Crystal & Symmetry & System & Method & Remark & Result & experimental value \\
\hline
Te3Se & Im-3m & - & LAK & - & cell volume per atom 31.2 Å^3/atom & - \\
niobium aluminum carbide Nb₄AlC₃ & P6₃/mmc, hexagonal & Si-on-Al substitution, 25% Si-doped & GGA-PBE & - & cell length a 3.153 Å; cell parameter along the c axis 24.00 Å; mean distance between the dopant and its 12 nearest neighbours 2.934 Å; lattice volume change on a per-atom basis -0.723 % & - \\
bcc vanadium (1 1 0) & - & 16.7 Å thick layer & GGA-PBEsol & - & electron work function 4.86 eV & V (Im-3m): work function = 4.44 eV (contact potential) \\
GaAlO3 & - & (0001) film, about 9 Å thick, with Bi for the outermost Ga & GGA-PBE & - & calculated band gap 3.34 eV & - \\
Ru2B3 & P63/mmc & neutral Ru-on-B antisite (6-fold site), 40-atom cell, B-rich & r2SCAN meta-GGA & - & formation energy 8.06 eV & - \\
RbBr (rubidium bromide) & Pm-3m, cubic & (1 1 0) surface, 22.4 Å thick layer & PET-MAD-S 1.6 (machine-learned potential) & - & E_surf 0.19 J/m² & - \\
ordered Ge₁.₅Si₁.₅N₄ & R3, rhombohedral & - & GGA-PBEsol & - & calculated largest energy gap near the Fermi level 3.104 eV; calculated energy separation between the highest filled and lowest empty states 3.104 eV & - \\
diamond-cubic Ge & Fd-3m & (001) surface, 10.0 Å film, hydrogen-capped & GGA-PBEsol & - & VBM depth below vacuum 4.71 eV & - \\
CGe₂K₂S (11-20) & P3m1, trigonal & 5.2 Å thick layer & PBE+D3(BJ) & - & D(E) averaged from about 0.2 eV below to about 0.2 eV above EF 0.215 states/eV per atom & - \\
AlGaNP (11-20) & P3m1, trigonal & 3.5 Å thick layer & PET-OMat-S+D3(BJ) (machine-learned potential) & - & E_surf 0.60 J/m² & - \\
BiSbSe₃ (1 0 0) & Pnma, orthorhombic & 11.6 Å thick layer & GGA-PBE & - & VBM depth below vacuum 5.34 eV & - \\
2H-PbI2 & P-3m1 & sheet, 1 layer & DFT-LDA & - & VBM depth below vacuum 6.57 eV & - \\
BiGeTe₂ & R-3m, rhombohedral & - & GGA-PBEsol & - & cell length a 4.139 Å; cell parameter along the c axis 23.03 Å & - \\
ordered Cd₀.₅Zn₀.₅Se (11-20) & P3m1, trigonal & 6.2 Å thick layer & DFT-LDA & - & E_surf 0.42 J/m² & - \\
Cu3AgBr4 & P-43m & - & PET-MAD-S 1.6 (machine-learned potential) & - & Hill shear modulus 6.45 GPa; E_VRH 18.50 GPa; maximum zone-centre vibrational frequency of the computational cell 168.4 cm-1; alloy formation enthalpy from the F-43m parent compounds AgBr and CuBr 7.898 meV atom⁻¹; Poisson's ratio (Voigt–Reuss–Hill average) 0.433; longitudinal sound velocity vl (polycrystalline) 3.212 km/s & - \\
ordered PbS₀.₅Se₀.₅ (11-20) & R-3m, rhombohedral & 4.3 Å thick layer & HSE06 hybrid DFT & - & calculated band gap 2.32 eV & bulk PbS0.5Se0.5 (alloy, Fm-3m): band gap = 0.33 eV (300 K) \\
anatase-type SnO2 & I41/amd & (100) surface, 8.0 Å film & PBE+D3(BJ) & - & VBM depth below vacuum 6.80 eV & SnO2 (rutile, P42/mnm): ionisation energy = 8.5 eV \\
MoSeTe & P6₃mc, hexagonal & - & rev-vdW-DF2 & - & E_form -0.45 eV atom⁻¹ & - \\
ordered Sn₀.₅Ge₀.₅S & Pmn2₁, orthorhombic & - & rev-vdW-DF2 & - & calculated largest energy gap near the Fermi level 0.770 eV; calculated energy separation between the highest filled and lowest empty states 0.770 eV & - \\
ordered Ge₀.₅Si₀.₅O₂ (0 1 0) & Cmmm, orthorhombic & 12.3 Å thick layer & MACE-MPA-0+D3(BJ) (machine-learned potential) & - & E_surf 1.38 J/m² & - \\
MgCu2-type Ni₂Sc & - & - & GGA-PBEsol & - & D(E) averaged from about 0.4 eV below to about 0.4 eV above EF 0.791 states/eV per atom & - \\
Cu2FeSSe2 & P3m1 & neutral Se vacancy (site 2 of 4), 36-atom cell, from the pure elements & GGA-PBEsol & - & formation energy 1.15 eV & - \\
ordered Si₂.₂₅Ge₀.₇₅N₄ & P1, triclinic & neutral Si monovacancy (site 7 of 9), 28 atoms per supercell & GGA-PBEsol & - & mean outward NN displacement Δr around the defect 0.125 Å; largest host-atom relaxation distance 0.292 Å & - \\
SSb₂Te₂ & R3m, rhombohedral & 2D form, layer count 2 & PBE+D3(BJ) & doubtful & VBM depth below vacuum 4.19 eV & - \\
As₄In₆PSb & Pm, monoclinic & neutral In-on-As antisite defect (site 1 of 4), 24 atoms per supercell & r2SCAN meta-GGA & - & calculated energy separation between the highest filled and lowest empty states 0.000 eV & - \\
Pb₃S₂Se₂Sr & R-3m, rhombohedral & K-on-Sr substitution, 1/4 substitution & PET-OMAD-S (machine-learned potential) & - & ΔE_sub 2.04 eV & - \\
RbFe2As2 & I4/mmm & (101) surface, 3.6 Å film & GGA-PBE & - & electron work function 3.94 eV & - \\
indium gallium aluminum phosphide InGaAlP₃ & P3m1, trigonal & (11-20) surface, 5.9 Å thick layer & DFT-LDA & - & VBM depth below vacuum 5.65 eV & - \\
BiSbSeTe₂ & R3m, rhombohedral & 2D form, 1 ML & PBE+D3(BJ) & - & calculated band gap 0.83 eV & - \\
aluminum indium nitride Al₅InN₆ & C2/m, monoclinic & (0 1 0) surface, 8.9 Å thick layer & DFT-LDA & - & calculated band gap 0.30 eV & - \\
anatase-type zirconia & - & - & MACE-MPA-0 (machine-learned potential) & - & C44 10.73 GPa; Poisson's ratio (Voigt–Reuss–Hill average) 0.410; longitudinal sound velocity vl (polycrystalline) 6.495 km/s; transverse elastic wave velocity in the polycrystal 2.534 km/s; Debye temperature from elastic constants 346.8 K & ZrO2 (phase not stated): Poisson's ratio = 0.31 (298 K), longitudinal speed of sound = 7020 m/s (ceramic, sample density 5.70 g/cm3), transverse speed of sound = 3660 m/s (ceramic, sample density 5.70 g/cm3) \\
lutetium scandium nickel antimonide LuScNi₂Sb₂ & R3m, rhombohedral & - & SevenNet-l3i5+D3(BJ) (machine-learned potential) & - & lowest zone-center optical phonon frequency (negative if imaginary) 80.72 cm-1 & - \\